First-principles data

## LiAgAlBS4 (space group I-4)
hybrid DFT (HSE06) results
calculated bandgap energy: 3.73 eV

## Al4C2SeS (space group I-4)
DFT (r2SCAN) results
calculated bandgap energy: 1.87 eV

## SiOS₃ (space group R-3)
hybrid DFT (HSE06) results
calculated bandgap energy: 3.35 eV

## ScNb₃N₆ (space group C2/m)
DFT (r2SCAN) results
calculated bandgap energy: 1.56 eV

## LiLu₂CuSe₄ (space group R3m)
hybrid DFT (HSE06) results
calculated bandgap energy: 1.99 eV

## Mg₁₅BeO₁₆ (space group R3m)
r2SCAN0 results
calculated bandgap energy: 7.79 eV

## NaY₁₅In₁₅AsO₄₈ (space group P1)
hybrid DFT (HSE06) results
calculated bandgap energy: 4.08 eV

## SrCa₂GeI₂ (space group C2/m)
hybrid DFT (HSE06) results
calculated bandgap energy: 1.14 eV

## ordered Ga₀.₅Al₀.₅BO₃ (space group R-3)
hybrid DFT (HSE06) results
calculated bandgap energy: 7.15 eV

## Ba₂MoO₃F₄ (space group Cc)
TASK results
calculated bandgap energy: 4.00 eV

## RuTeS (space group Pca2₁)
r2SCAN+rVV10 results
calculated bandgap energy: 0.49 eV

## Ti₇SnO₁₆ (space group P2₁/m)
DFT (r2SCAN) results
calculated bandgap energy: 2.68 eV

## Cu₂ScGaO₄ (space group C2/c)
hybrid DFT (HSE06) results
calculated bandgap energy: 3.15 eV

## ordered Ga₀.₂₅Al₀.₇₅N (space group Pmn2₁)
DFT (r2SCAN) results
calculated bandgap energy: 4.18 eV
experiment: Ga0.25Al0.75N (alloy, wurtzite, P63mc): band gap = 5.25 eV (film, 300 K, deep-UV photoluminescence)

## KSrBiMoO₆ (space group Pna2₁)
HSEsol results
calculated bandgap energy: 3.85 eV

## Sr9In2As6Te3 (space group C2/m)
r2SCAN+rVV10 results
calculated bandgap energy: 1.22 eV

## Rb₃₁BaLaTi₇O₃₂ (space group P1)
r2SCANh results
calculated bandgap energy: 3.30 eV

## AgRe8Te8Se8Cl31 (space group P1)
HSE06+D3 results
calculated bandgap energy: 2.39 eV

## Pb26BeS27 (space group P3m1)
hybrid DFT (HSE06) results
calculated bandgap energy: 1.01 eV

## KNa₂BiO₄ (space group P2/c)
r2SCAN+rVV10 results
calculated bandgap energy: 1.81 eV

## Ge7Si8SeS32 (space group P2)
r2SCANh results
calculated bandgap energy: 2.32 eV

## Sr2CaGeI2 (space group C2/m)
hybrid DFT (HSE06) results
calculated bandgap energy: 0.98 eV

## SrCuSb (space group P63/mmc)
hybrid DFT (HSE06) results
calculated bandgap energy: 0.40 eV

## Ga₂₃Si₂As₁₂P₁₁ (space group P3m1)
hybrid DFT (HSE06) results
calculated bandgap energy: 0.67 eV

## PbSn2I6 (space group P-31m)
hybrid DFT (HSE06) results
calculated bandgap energy: 2.61 eV

## NaAlGe₂P₄ (space group Pc)
hybrid DFT (HSE06) results
calculated bandgap energy: 1.74 eV

## chalcopyrite CuGaTe2 (space group I-42d)
hybrid DFT (HSE06) results
calculated bandgap energy: 1.33 eV
experiment: band gap = 1.24 eV (chalcopyrite, direct)

## CaSiO3 (space group C2/c)
hybrid DFT (HSE06) results
calculated bandgap energy: 6.59 eV

## Ba₁₀V₆O₂₅ (space group P-6)
hybrid DFT (HSE06) results
calculated bandgap energy: 3.85 eV

## SrCu₁₆Be₇Si₈Te₃₂ (space group P-42m)
HSEsol results
calculated bandgap energy: 0.93 eV

## Sr2MoH6 (space group R-3m)
hybrid DFT (HSE06) results
calculated bandgap energy: 1.11 eV

## YZr2N3 (space group P-3m1)
DFT (r2SCAN) results
calculated bandgap energy: 0.00 eV